Calculated properties

Formula & Symmetry & Case & Method & Remark & Result & experimental value \\
\hline
Al3PAsSb & Cm & (010) surface, 6.1 Å film & revPBE & doubtful: it includes the strain energy of another functional's geometry & surface formation energy 0.65 J m-2 & - \\
(11$\bar{2}$0)-oriented ordered Mg$_{0.25}$Zn$_{0.75}$O surface & P3m1 & 4.9 Å film & DFT (PBEsol) & - & E$_{vac}$ − E$_{CBM}$ 3.97 eV & - \\
ordered Ba$_{0.5}$Sr$_{0.5}$CdAs$_{2}$O$_{7}$ & P1 & - & DFT (LDA) & - & directional harmonic mean hole mass ⟨1/m$_{h}$*⟩⁻¹ 2.318 mₑ & - \\
lithium iodate & P6$_{3}$ & neutral vacancy on the I sublattice, 30-atom cell & DFT (r2SCAN) & - & calculated width of the largest electronic gap close to E$_{F}$ 1.839 eV; calculated E$_{LUMO}$ − E$_{HOMO}$ 1.732 eV & undoped LiIO3 (P63): band gap 4.37 eV (298 K) \\
Ta3WN4 & P-6m2 & Bi substituting for Ta (site 2 of 2), 1 in 12 & DFT (PBEsol) & - & density of states N(E) averaged over approximately E$_{F}$ ± 0.4 eV 0.259 states/eV per atom & - \\
HfMoO5 & Pm & - & DFT (PBEsol) & - & volume per atom 13.5 Å³ per atom & - \\
ordered Zn$_{0.25}$Cd$_{0.25}$Hg$_{0.5}$S & P$\bar{4}$2m & - & MACE-MPA-0 (machine-learned potential) & - & bulk modulus 53 GPa & - \\
GaAlAsSb & P3m1 & - & DFT (PBE) & - & volume per atom 26.7 Å³ per atom & - \\
SnSi$_{2}$N$_{4}$ & P2$_{1}$/m & - & PET-OMAD-S (machine-learned potential) & - & arithmetic mean of the Voigt and Reuss shear moduli 62.34 GPa; isotropic Young's modulus in the Voigt–Reuss–Hill (VRH) scheme 168.4 GPa; Poisson's ratio (Voigt–Reuss–Hill average) 0.350; empirically estimated Vickers hardness 9.413 GPa; isotropic aggregate V$_{P}$ 7.813 km s⁻¹; transverse sound velocity v$_{t}$ of the polycrystalline aggregate 3.749 km s⁻¹ & - \\
ZrSSe & P3m1 & atomically thin sheet, 1 layer & DFT (LDA) & - & E$_{vac}$ − E$_{CBM}$ 5.39 eV & - \\
BaGa$_{3}$Sn$_{2}$ & P$\bar{3}$m1 & - & SevenNet-0 (machine-learned potential) & - & arithmetic mean of the Voigt and Reuss shear moduli 4.20 GPa; isotropic Young's modulus in the Voigt–Reuss–Hill (VRH) scheme 12.08 GPa; highest zone-center phonon frequency of the computed cell 108.6 cm^-1; mixing energy relative to BaSn$_{5}$ and BaGa$_{5}$ in the P6/mmm structure 24.58 meV per atom; Poisson's ratio (Voigt–Reuss–Hill average) 0.438; isotropic aggregate V$_{P}$ 2.515 km s⁻¹ & - \\
In$_{4}$Sn$_{3}$Pb & I$\bar{4}$2m & - & optB88-vdW & doubtful: it includes the strain energy of another functional's geometry & formation energy from the elements 0.07 eV atom⁻¹ & - \\
(11$\bar{2}$0)-oriented ordered In$_{0.5}$Al$_{0.5}$P$_{0.5}$As$_{0.5}$ surface & R3m & 12.4 Å film & MACE-MPA-0 (machine-learned potential) & - & surface formation energy 0.48 J m-2 & - \\
magnesium plumbide & - & slab model of the (110) surface, about 10 Å thick, with Sn for the outermost Pb & DFT (PBE) & doubtful: the gap is so narrow that the bands may be crossed or inverted & calculated E$_{g}$^dir 0.032 eV & - \\
(110)-oriented cubic indium nitride surface & - & 14.1 Å film & hybrid DFT (HSE06) & - & calculated energy gap 0.95 eV & bulk InN (zincblende, F-43m): band gap 0.61 eV (direct) \\
Pt$_{2}$Si$_{3}$C$_{3}$Sn$_{2}$ & P3m1 & B atom occupying a C lattice site (next to 1 Si), 1 in 12 & DFT (PBEsol) & - & energy of substitution 0.38 eV & - \\
MgCdCl4 & P2/c & sheet, 2 layers & PBE+D3(BJ) & - & IP 7.95 eV & - \\
ordered Ba$_{0.5}$Sr$_{0.5}$Zr$_{0.5}$Ti$_{0.5}$O$_{3}$ & Pm & - & MACE-MPA-0 (machine-learned potential) & doubtful: the cell and its end members may not have kept one structure & mixing energy relative to BaSrTi$_{2}$O$_{6}$ and BaSrZr$_{2}$O$_{6}$ in the Amm2 structure 19.91 meV per atom & - \\
C15 dysprosium dialuminide & - & - & DFT (LDA) & - & largest atomic spin magnetic moment 5.446 Bohr magnetons & ordered moment 9.1 μB (for Dy, neutron diffraction) \\
permingeatite (Cu$_{3}$SbSe$_{4}$) & - & (100) face, 8.6 Å film & MACE-MPA-0 (machine-learned potential) & - & surface formation energy 0.47 J m-2 & - \\
Mo5B2Si & Fmmm & Ge substituting for Si, 1 in 4 & DFT (PBEsol) & - & energy of substitution 0.87 eV & - \\
(11$\bar{2}$0)-oriented ZrTiInN surface & P$\bar{6}$m2 & 6.4 Å film & SevenNet-0 (machine-learned potential) & - & surface formation energy 1.42 J m-2 & - \\
YScCl2 & P2/m & - & MACE-MPA-0 (machine-learned potential) & doubtful: it includes the strain energy of another functional's geometry & formation energy from the elements -1.52 eV atom⁻¹ & - \\
MgZnSe2 & P3m1 & (11-20) surface, 8.3 Å film & HSE06+D4 & - & IP 6.69 eV & - \\